Calculated properties

Compound; Space group; Case; Theory; Result; observed
TaZn2 intermetallic; P63/mmc; (11-22) face; r2SCAN; surface energy 2.22 J/m²; -
As1 Pd1 Se1; P213; (100) face; r2SCAN; surface energy 0.48 J/m²; -
NaNbS2; P63/mmc; carriers: electrons; a thermal average over PBEsol's bands (fitted to HSE06's); electron conductivity effective mass (HSE06) 0.619 mₑ; -
Ag2In2SeS3; C2; -; r2SCAN+rVV10; "G-modulus 13 GPa; Young's modulus E 36 GPa"; -
Ta2Sn intermetallic; I4/mmm; (110) face; r2SCAN+rVV10; E_vac − EF 4.51 eV; -
beta-GaS; -; -; Boltzmann equation in r2SCAN+rVV10; "wave-like tunneling fraction of the lattice thermal conductivity at 300 K from the Boltzmann transport equation with r2SCAN 0.16 %; max-to-min anisotropy ratio of the phonon thermal conductivity at 300 K from r²SCAN BTE calculations 13.24; lowest directional κL at 300 K (r2SCAN, phonon BTE) 3.06 W m⁻¹ K⁻¹; average relative linewidth ⟨Γ/ω⟩ at 300 K from the r2SCAN phonon Boltzmann equation 0.47 %; average lattice thermal conductivity at 300 K from the Boltzmann transport equation with r2SCAN 27.99 W m⁻¹ K⁻¹"; thermal conductivity = 10 W/(m K) (single crystal, in the basal plane, 295 K, steady-state heat flow)
In2GeS4; C2/m; -; HSE06 with spin-orbit coupling where it matters, at 300 K; HSE06 density-of-states hole mass mdh 1.25 mₑ; -
Ge2 S1 Se1; Pmc21; -; r2SCAN+rVV10; "G-modulus 22 GPa; Young's modulus E 53 GPa"; -
calcium scandium oxide (Ca2ScO3); Immm; -; vdW-DF-cx; magnetic moment 0.00 μ_B/atom; -
Pd3Sn4 intermetallic; C2/m; -; Eliashberg theory (on r2SCAN's linear response, with PBEsol's spin-orbit correction); "linear specific heat coefficient γel (r2SCAN, incl. any SOC correction) 6.90 mJ/(mol K²); superconducting transition temperature from anisotropic Eliashberg theory in r2SCAN, including any correction for spin-orbit coupling 0.0 K; λep (r2SCAN, with any SOC correction) 0.35; Tc from the isotropic Eliashberg equations using r2SCAN with any SOC correction applied 0.0 K; product λ⟨ω²⟩ of EPC constant and mean square phonon frequency 55.4 meV²; α²F-weighted log-average phonon energy from r2SCAN, including any correction for SOC 10.5 meV"; -
Bi3AsTe6; R3m; -; r2SCAN+rVV10; average volume per atom 33.4 A^3/atom; -
Sc2GaS; Cmcm; (010) surface; r2SCAN+rVV10; E_vac − EF 3.25 eV; -
Y4AsSe3; I4/mmm; -; r2SCAN; average volume per atom 24.1 A^3/atom; -
Bi1 Rb1 S4 Si1; P21/c; -; r2SCAN; magnetic moment 0.00 μ_B/atom; -
indium zirconium nitride (InZr4N3); P63/mmc; -; anisotropic Eliashberg theory in r2SCAN; Tc (anisotropic Eliashberg, r2SCAN) 0.3 K; -
CaSnSiO5; C2/c; -; DD-RSH-CAM with spin-orbit coupling; theoretical bandgap energy 7.25 eV; -